crystal, symmetry, system, method, remark, calculated bandgap [eV], experiment
AlInN2, P4/mmm, -, rVV10, -, 1.2, "Al0.5In0.5N (alloy, wurtzite, P63mc): optical gap = 2.56 eV (film, sputtered on sapphire, degenerate n-type 10^20-10^21 cm-3, Burstein-Moss shifted)"
β-Ga2Se3(010) surface, "Cc, monoclinic", 5.8 Å slab, optB88-vdW, -, 1.4, "bulk Ga2Se3 (β, Cc): band gap = 1.96 eV (300 K, indirect, electroabsorption)"
monoclinic Sr2ZnWO6, -, -, HSE06@PBE, -, 5.0, -
Ga3Te2Se, -, two-dimensional crystal, PBEsol, -, 1.5, -
PbAl2HfO6(11-20) surface, "P-3m1, trigonal", 7.0 Å slab, HSE06, -, 2.9, -
zinc-blende CdS(110) surface, -, 12.6 Å slab, HSE06@PBE, -, 2.3, "bulk CdS (sphalerite, F-43m): band gap = 2.42 eV (298 K)"
rock-salt RbF, -, -, r2SCAN, -, 6.4, band gap = 10.3 eV (NaCl structure)
ScYN2, "C2, monoclinic", -, HSE06, -, 1.0, -
WMoSe4, "Cm, monoclinic", -, GLLB-SC, -, 1.5, "Mo0.5W0.5Se2 (monolayer, P63/mmc): optical gap = 1.57 eV (monolayer, 300 K, photoluminescence)"
GeSiO4(100) surface, "Pmn21, orthorhombic", 6.9 Å slab, PBE+D3(BJ), -, 1.1, -
tetragonal TlSe, "I4/mcm, tetragonal", -, PW91, doubtful: the gap is so narrow that the bands may be crossed or inverted, 0.1, band gap = 0.74 eV (298 K)
Al5PAs3Sb, R3m, -, revTPSS, -, 0.5, -
AlGa2N3, "Fmm2, orthorhombic", "two-dimensional crystal, 3-layer", r2SCAN, -, 2.6, "AlGa2N3 (alloy, P63mc): band gap = 4.09 eV (film, photoluminescence peak)"
LuAlGa2O6, Cm, -, HSE06@PBE, -, 4.6, -
CdSbS2Br, C2/m, -, r²SCAN+D3(BJ), -, 2.0, -
VCrCl6, -, two-dimensional crystal, PBE, -, 0.0, -
CoPtAl2, "P4/mmm, tetragonal", -, PBE, -, 0.0, -
Ag2S(010) surface, "Cmcm, orthorhombic", 10.4 Å slab, r2SCAN, -, 1.7, bulk Ag2S (P21/c): band gap = 1.1 eV
NbWTi2O8, Immm, "(001) surface, 6.8 Å film", PBEsol, -, 0.0, -
AlGaSb2, "P-4m2, tetragonal", -, rSCAN, -, 0.7, -
Ge9SnSi2, "Cm, monoclinic", -, HSEsol, -, 0.7, -
MgI2, -, two-dimensional crystal, PBEsol, -, 3.6, -
CdIn2Se3S, P1, -, HSE06, -, 2.0, -
RbO, "Immm, orthorhombic", -, HSE06@PBE, -, 3.6, -